Calculations on Al₈C₂S₇O [Cm, No. 8] with DFT-HSE06 yield a theoretical band gap Eg of 3.12 eV.
With DFT-HSE06, we obtain for Sc₅RuAl₄ [P4/mmm, No. 123] a theoretical band gap Eg of 0.00 eV.
With DFT (LDA), we obtain for Zr₅RhZn₄ [P4/mmm, No. 123] a theoretical band gap Eg of 0.00 eV.
Calculations on Hf₆Sb₂As(10-10) surface [P-62m, No. 189] (12.9 Å film) with DFT-HSE06 yield a theoretical band gap Eg of 0.00 eV.
Calculations on Ca2LaIr [Pnma] with HSE12s yield a theoretical band gap Eg of 0.00 eV.
Calculations on a sheet of Sn3Ge2S2Se8 [Cm] (1 layer) with HSE06+D3 yield a theoretical band gap Eg of 1.12 eV.
With DFT-HSE06, we obtain for MgRuCoGe(110) surface [F-43m, No. 216] (18.8 Å film) a theoretical band gap Eg of 0.00 eV.
With DFT-r2SCAN, we obtain for ordered Ba₀.₅Sr₀.₅PbO₂ [Cmmm, No. 65] a theoretical band gap Eg of 0.72 eV.
With DFT-r2SCAN, we obtain for Pd₂Au₂Al(110) surface [I4/mmm, No. 139] (8.2 Å film) a theoretical band gap Eg of 0.00 eV.
With DFT-PBEsol, we obtain for LaCo₂Zn₅(010) surface [Immm, No. 71] (7.2 Å film) a theoretical band gap Eg of 0.00 eV.
Calculations on BaLaAu₄ [P6/mmm, No. 191] with DFT-HSE06 yield a theoretical band gap Eg of 0.00 eV.
With DFT-HSE06, we obtain for BaLa₂Co(10-10) surface [P-3m1, No. 164] (10.5 Å film) a theoretical band gap Eg of 0.00 eV.
With M05-2X, we obtain for In4PN3 [P63mc] a theoretical band gap Eg of 3.01 eV.
Calculations on Mg₂Y₆C [C2/m, No. 12] with DFT-HSE06 yield a theoretical band gap Eg of 0.00 eV.
Calculations on Mg₄Rh₅Ge [P4/mmm, No. 123] with DFT-r2SCAN yield a theoretical band gap Eg of 0.00 eV.
With DFT-HSE06, we obtain for NbCr2Se6 [C2/m] a theoretical band gap Eg of 0.00 eV.
Calculations on MoRh₂Cu [I4/mmm, No. 139] with HSE03 yield a theoretical band gap Eg of 0.00 eV.
Calculations on AuAsTe [Pnma, No. 62] with N12-SX yield a theoretical band gap Eg of 0.00 eV.
With DFT-HSE06, we obtain for Cu₃SbTe₃S [Cm, No. 8] a theoretical band gap Eg of 0.00 eV.
As measured, MoSSe (P3m1) has an optical gap of 1.68 eV (film, 1 layer, photoluminescence). With HSEsol, we obtain for a two-dimensional crystal of MoSSe [Pmma, No. 51] (1 layer) a theoretical band gap Eg of 2.11 eV.
With HISS, we obtain for TaNiP(100) surface [Pnma, No. 62] (9.1 Å film) a theoretical band gap Eg of 0.00 eV.
Calculations on TaCrGaC [P-3m1, No. 164] with DFT-HSE06 yield a theoretical band gap Eg of 0.00 eV.
With BEEF-vdW, we obtain for SmRh [Pm-3m] a theoretical band gap Eg of 0.00 eV.
With HSEsol, we obtain for a (101) film of Ti4SiBi2 (about 9 Å thick (on the ordered crystal's own axes), with Zr for the outermost Ti) a theoretical band gap Eg of 0.00 eV.